RuCoNiSi6 (I4mm, no. 107), under an applied pressure of 3 GPa by DFT (PBEsol) -> mean density of states in a window of roughly ±0.2 eV centred on E_F 0.350 states/eV per atom
FeCoPt6 (P4mm) by DFT (PBEsol) -> E_f -0.11 eV per atom
ordered SnS1.25Se0.75 (Cm, no. 8), uniaxial strain ε = +1.6% along [100] by DFT (PBEsol) -> electron band mass 0.36 m0
CrWN2 (Imm2) by AM05 -> mean density of states in a window of roughly ±0.2 eV centred on E_F 0.620 states/eV per atom, average v_F 3.077 10⁵ m/s, spin polarization ratio near the Fermi energy 14.86 %, largest atomic spin magnetic moment 0.954 Bohr magnetons
InSe, sheet by optB88-vdW -> lowest zone-center optical phonon frequency (negative if imaginary) 36.94 cm-1
TiHfCSi (R3m), at 6 GPa by DFT (r2SCAN) -> volume 13.8 A^3/atom
Td-WTe2 by PBE+D3(BJ) -> volume 24.7 A^3/atom
hexagonal BaCl2 by PET-OMAD-S+D3(BJ) (machine-learned potential) -> E_f -2.74 eV per atom [experiment: BaCl2 (Pnma): formation enthalpy -858.5 kJ/mol (298 K, experimental value from the JANAF tables)]
Ge2Si3C3Sn2 (R3m, no. 160), +1.6% equibiaxial strain in (0001) by DFT (PBE) -> volume 17.6 A^3/atom
W2Mo2S7Se (P3m1, no. 156) by PBE+D3(BJ) -> calculated electronic band gap 0.72 eV
Gd2Ru4In17 (I-42m) by PBE+U -> a-axis lattice constant 10.30 angstrom, c-axis length 10.59 angstrom
RbVO2 (P4/mmm, no. 123), fixed KVO2 cell by DFT (PBEsol) -> mean density of states in a window of roughly ±0.2 eV centred on E_F 0.817 states/eV per atom, average v_F 2.072 10⁵ m/s, spin polarization ratio near the Fermi energy 98.36 %, largest atomic spin magnetic moment 2.195 Bohr magnetons